First-principles data

Compound & Symmetry & Case & Method & Remark & Highest phonon wavenumber at q = 0 (without LO–TO splitting) [1/cm] & measured \\
\hline
InGaB2N4 & P-42m & - & PET-OMAD-S+D3(BJ) (machine-learned potential) & without LO-TO splitting & 915 & - \\
hcp Ti & - & +2.4% isotropic strain within the (0001) plane & GGA-PBE & without LO-TO splitting & 201 & - \\
SnGePb6 & P-42m & - & PET-OMat-S (machine-learned potential) & without LO-TO splitting & 158 & - \\
LaAgOS & P4/nmm & - & PET-MAD-S 1.6 (machine-learned potential) & without LO-TO splitting & 451 & - \\
Rb2PbO3 & Cmcm & - & SevenNet-0 (machine-learned potential) & without LO-TO splitting & 548 & - \\
CaPbO3 & I4/mcm & - & MACE-MPA-0 (machine-learned potential) & without LO-TO splitting & 682 & - \\
KNaAl2Te4 & I422 & - & PET-OMAD-S (machine-learned potential) & without LO-TO splitting & 332 & - \\
TiSiC2 & P3m1 & - & GGA-PBEsol & without LO-TO splitting & 721 & - \\
SiSeH2 & P4/mmm & with the lattice vectors of SiTeH2 & rev-vdW-DF2 & without LO-TO splitting & 1245 & - \\
LiCl & P63mc & - & GGA-PBEsol & without LO-TO splitting & 373 & LiCl (Fm-3m): highest zone-centre phonon 201 cm⁻¹ (film, far-infrared transmission) \\
zincite (ZnO) & - & +0.8% [1-100] uniaxial strain & MACE-MPA-0 (machine-learned potential) & without LO-TO splitting & 502 & ZnO (P63mc): highest zone-centre phonon 552 cm⁻¹ (the silent B1 mode, at 10 K, by inelastic neutron scattering, on a single crystal) \\
BiVC2 & R3m & - & PET-OMat-S+D3(BJ) (machine-learned potential) & without LO-TO splitting & 748 & - \\